Computed values

CsCd4P3 (P4/mmm), neutral Cd interstitial, 32-atom cell, from the pure elements; HSE06 (remark: doubtful: it includes the strain energy of another functional's geometry); formation energy: 2.6 eV
MgCrF6 (P312), (11-20)-oriented surface, 12.0-Å-thick slab; PBEsol; surface energy: 0.9 J/m²
chalcopyrite MgSiAs2, Te incorporated on the Si sublattice, site fraction 1/8; evGW0@r²SCAN; calculated widest gap near the Fermi level: 0.543 eV; calculated gap between filled and empty levels: 0.336 eV [measured: undoped MgSiAs2 (I-42d): band gap 1.83 eV]
FeCu8 (I4/mmm), (110)-oriented surface, 10.7-Å-thick slab; r2SCAN (remark: not the ground state); surface energy: 1.7 J/m²
CuCrS2 (R3m), (11-20)-oriented surface, 5.2-Å-thick slab; r2SCAN (remark: doubtful: it includes the strain energy of another functional's geometry); surface energy: 0.8 J/m²
SrMnGe (P4/nmm), (100)-oriented surface, 6.0-Å-thick slab; PBEsol; work function: 2.9 eV
Be2SnGeP4 (I-4), Pb incorporated on the Ge sublattice, site fraction 1/4; TASK; calculated widest gap near the Fermi level: 1.061 eV; calculated gap between filled and empty levels: 1.061 eV
ZrMo4, (100) surface slab, ~7 Å thick ({210} of the parent cubic lattice), outermost Mo replaced by Cr; optPBE-vdW (remark: doubtful); density of states within about 0.2 eV of the Fermi level: 1.120 states/eV per atom
Sr2SbBr, (001) film, about 10 Å thick ({100} on the underlying cubic axes), with As for the outermost Sb; PBEsol; electron affinity: 2.5 eV
Cs4H3Br (Pmmm); r2SCAN; volume: 38 Å³ per atom
Hf5MoFe4 (P4/mmm), (110)-oriented surface, 8.8-Å-thick slab; r²SCAN+rVV10 (remark: doubtful: it includes the strain energy of another functional's geometry); surface energy: 2.5 J/m²
FeN4 (P-1), (110)-oriented surface, 3.6-Å-thick slab; HSE06; calculated band gap: 1.1 eV
WGe2 (Pnma), (001)-oriented surface, 17.1-Å-thick slab; r2SCAN; mean distance to the nearest neighbour: 2.586 Å; distance between the film's outermost nuclei: 15.41 Å; shortest distance between two atoms: 2.524 Å
SrAl4Ga2 (Pmm2); r2SCAN; density: 3.736 g/cm³; mean distance to the nearest neighbour: 2.648 Å; lattice constant a: 4.286 Å; lattice constant b: 4.339 Å; lattice constant c: 8.007 Å; mean distance from Ga to its 3 nearest neighbours: 2.568 Å
TaNbW2S8 (P-6m2), Sb incorporated on the S sublattice (site 2 of 4), site fraction 1/24; optB88-vdW; density of states within about 0.4 eV of the Fermi level: 0.514 states/eV per atom
ordered Cd0.2Hg0.8S (Cm); Stillinger-Weber (force field); bulk modulus: 67 GPa
SrRh2SiGe (I4mm), As substituting for Ge, 1 in 5; GAM; density of states within about 0.4 eV of the Fermi level: 0.407 states/eV per atom
PbTe (P63/mmc); r2SCAN; lattice constant a: 4.548 Å; lattice constant c: 7.920 Å; density: 7.837 g/cm³; mean distance to the nearest neighbour: 3.289 Å; mean distance from Pb to its 6 nearest neighbours: 3.289 Å [measured: PbTe (Fm-3m): density 8.16 g/cm³ (300 K)]
NiSe2, neutral Se monovacancy in a sheet, 36-site supercell, μ_Se at the Se-rich limit; r²SCAN+SOC (remark: doubtful: it includes the strain energy of another functional's geometry); formation energy: 0.8 eV
Ta3Ru4Ga (C2/m); PBEsol; density of states within about 0.4 eV of the Fermi level: 0.659 states/eV per atom
BaRuIn3 (Pm-3m); MS-PBEl; density of states within about 0.4 eV of the Fermi level: 0.518 states/eV per atom
SnGe11 (Pmm2), neutral Ge interstitial, 24-site supercell, μ_Ge at the Ge-rich limit; mBEEF (remark: doubtful: it includes the strain energy of another functional's geometry); formation energy: 3.5 eV
Ca2Zn3Al (Cm), (010) surface, 8.9 Å film; r2SCAN; work function: 3.6 eV
BeCu (Pm-3m); PET-OMAD-S (machine-learned potential); formation energy: -0.1 eV per atom
SrIr2Ge2 (I4/mmm), (100)-oriented surface, 6.3-Å-thick slab; HSE06; calculated band gap: 0.0 eV
ZrSHCl (R3m), neutral Cl interstitial, pure-element reservoirs, 28-atom supercell; r²SCAN+D3(BJ); formation energy: 2.9 eV
Cd3Hg2SeS4 (Imm2); r2SCAN; mean electron effective mass: 0.08 electron masses
Ta2W3C5 (Amm2), neutral Ta vacancy, 30-atom cell; r2SCAN; density of states within about 0.4 eV of the Fermi level: 0.414 states/eV per atom
NiF2 (Cmmm), Al incorporated on the Ni sublattice, site fraction 1/8; PBEsol (remark: doubtful: it relaxed to a cell whose proportions differ from the given one's by over 8%); net spin moment of the cell: 1.683 μB; largest spin moment on one atom: 1.564 μB
KBaCoH6 (F-43m), neutral K monovacancy, pure-element reservoirs, 36-atom supercell; r²SCAN-L (remark: doubtful: it includes the strain energy of another functional's geometry); formation energy: 3.2 eV
Sc2Pt4ZnSi3 (P-4m2), neutral Si antisite on the Pt site (site 2 of 3), 30-atom host supercell; HSE06; density of states within about 0.4 eV of the Fermi level: 0.387 states/eV per atom
CaFeO3 (Pnma), (100) surface, 7.9 Å film; HSE06 (remark: doubtful: it includes the strain energy of another functional's geometry); surface energy: 0.7 J/m²